Simulation summary

| Formula | Space group | System | Functional | Remark | Result | observed |
|---|---|---|---|---|---|---|
| CeNiSi2 | Cmcm, orthorhombic | (001) in-plane biaxial strain of -2% | PBE | - | lattice constant a 4.029 Å; lattice constant b 15.99 Å; lattice constant c 4.116 Å; density 6.385 g/cm³; mean distance to the nearest neighbour 2.473 Å; shortest distance from Si to its first shell of neighbours 2.267 Å | unstrained CeNiSi2 (CeNiSi2 type, Cmcm): density 6.12 g/cm³ (X-ray density, X-ray diffraction) |
| Hg4Se3S | P-43m | +2.4% biaxial strain in the (001) plane | Stillinger-Weber (force field) | - | volume 27.9 Å³/atom | - |
| CaH6Hf | C2/m, monoclinic | - | PBEsol | - | volume 7.6 Å³/atom | - |
| MgCdCo2O4 | P3m1 | - | PET-OMat-S (machine-learned potential) | not the ground state | elastic constant C44 21.60 GPa; Poisson's ratio (Hill average) 0.392; longitudinal speed of sound in a polycrystal 5.361 km/s; transverse speed of sound in a polycrystal 2.262 km/s; elastic Debye temperature 320.4 K | - |
| GeSi10Sn | Cm, monoclinic | (010) in-plane biaxial strain of -3.6% | MACE-MPA-0 (machine-learned potential) | - | energy relative to the unstrained cell 28.99 meV/atom; mean in-plane stress, positive in tension -5.899 GPa | - |
| ordered Si0.5Ge0.25Sn0.25 | Pm, monoclinic | (010) in-plane biaxial strain of +3% | PET-MAD-S 1.6 (machine-learned potential) | - | volume 25.3 Å³/atom | - |
| ordered ZnTe0.75Se0.25 | Pm-3m, cubic | - | SevenNet-l3i5 (machine-learned potential) | - | volume 23.0 Å³/atom | - |
| 4H-SeZn | - | (0001)-plane biaxial strain: +3.6%, cell clamped out of plane | PBEsol | doubtful | mean electronic relative permittivity 7.686; long-wavelength refractive index (mean over directions) 2.772 | unstrained SeZn (F-43m): electronic permittivity 5.9, refractive index 2.44 (at 2000 nm, 298 K) |
| Co3NiSi8 | R-3m, rhombohedral | -2% [1-100] uniaxial strain | PBE | - | mean transverse strain 0.649 % | - |
| ZnO | F-43m | -1.5% biaxial strain in the (111) plane | LDA | - | lowest optical phonon at the zone centre (negative if imaginary) 411.2 cm⁻¹ | - |
| BIn5N6 | Cm, monoclinic | - | PBE | - | mean distance from the B site to its 4 nearest neighbours 1.788 Å | - |
| PtTe4Ti | P2/m, monoclinic | - | PBE+D3(BJ) | - | volume 25.5 Å³/atom | - |
| rock-salt SrTe | Fm-3m | - | PBEsol+SOC | - | hole mass (harmonic mean over directions) 0.291 m_e | - |
| GeO7Sc2Si | Cm, monoclinic | - | optB88-vdW | doubtful | hole mass (harmonic mean over directions) 2.893 m_e | - |
| Al9Er2Fe3 | Cmcm, orthorhombic | - | PBE | - | volume 15.9 Å³/atom | - |
| ordered MgSn0.5Si0.5N2 | I-42m, tetragonal | - | LDA | - | energy relative to the I-4 order 35.48 meV/atom | - |
| Ba2HfReO6 | P4/mmm | - | PBE | - | density of states within about 0.2 eV of the Fermi level 0.267 states/eV per atom | - |
| Co7GeSi | P3m1 | - | WC | - | magnetic moment 0.97 μB/atom | - |
| TaVMoSi6 | P2 | at 3 GPa | r2SCAN | - | density of states within about 0.2 eV of the Fermi level 0.371 states/eV per atom | - |
| wurtzite AlAs | P6_3mc, hexagonal | constrained to the GaAs lattice | MACE-MPA-0 (machine-learned potential) | - | lowest optical phonon at the zone centre (negative if imaginary) 86.36 cm⁻¹ | - |
| CGe3Si4 | P-43m, cubic | - | r2SCAN | - | volume 18.0 Å³/atom | - |
| O4RuTa | Cmmm, orthorhombic | - | LDA | - | density of states within about 0.2 eV of the Fermi level 0.653 states/eV per atom; spin polarisation near the Fermi level -40.52 %; largest spin moment on one atom 0.585 μB | - |
| C3HfTa2 | C2/m, monoclinic | - | PBEsol | - | density of states within about 0.4 eV of the Fermi level 0.268 states/eV per atom; energy relative to the P2/m order -7.540 meV/atom | - |
| InLa3 | P6_3/mmc, hexagonal | - | AM05 | - | density of states within about 0.2 eV of the Fermi level 1.324 states/eV per atom | - |
| VCrCl6 | - | sheet, +0.5% uniaxial strain in its plane, at right angles to a shortest lattice vector | PBE | - | ionization potential 6.05 eV | - |
| Sb4As3I3 | C2/m | +2% biaxial strain in the (001) plane | PBE+D3(BJ) | - | lattice constant a 21.69 Å; lattice constant b 4.103 Å; lattice constant c 6.772 Å; density 6.027 g/cm³; mean distance to the nearest neighbour 2.815 Å; shortest distance from Sb to its first shell of neighbours 2.820 Å | - |
| InPb | Pm-3m, cubic | - | PET-OMAD-S (machine-learned potential) | - | elastic constant C11 43.00 GPa; elastic constant C12 44.69 GPa; elastic constant C44 12.85 GPa | - |
| ordered Sn0.25Si0.25Ge0.5 | P-4m2, tetragonal | - | PBEsol | - | shear modulus (Hill average) 40.20 GPa; Young's modulus (Hill average) 99.63 GPa; elastic constant C11 121.3 GPa; elastic constant C12 26.49 GPa; elastic constant C13 43.33 GPa; elastic constant C33 104.2 GPa | - |
| α-GeSe | Pnma | - | rVV10 | - | shear modulus (Hill average) 15.03 GPa; Young's modulus (Hill average) 38.42 GPa; Poisson's ratio (Hill average) 0.278 | - |
| S2Se2SnZr | P3m1, trigonal | -2% [1-100] uniaxial strain | HSE06@PBE | - | calculated band gap 1.09 eV | - |
| AgMo3 | R-3m, rhombohedral | - | r2SCAN | - | density of states within about 0.4 eV of the Fermi level 1.109 states/eV per atom | - |
| CdO | F-43m, cubic | (001) in-plane biaxial strain of -1.5% | PBEsol0 | - | calculated smallest direct gap 1.556 eV | unstrained CdO (rocksalt, Fm-3m): smallest direct gap 2.3 eV (optical band gap) |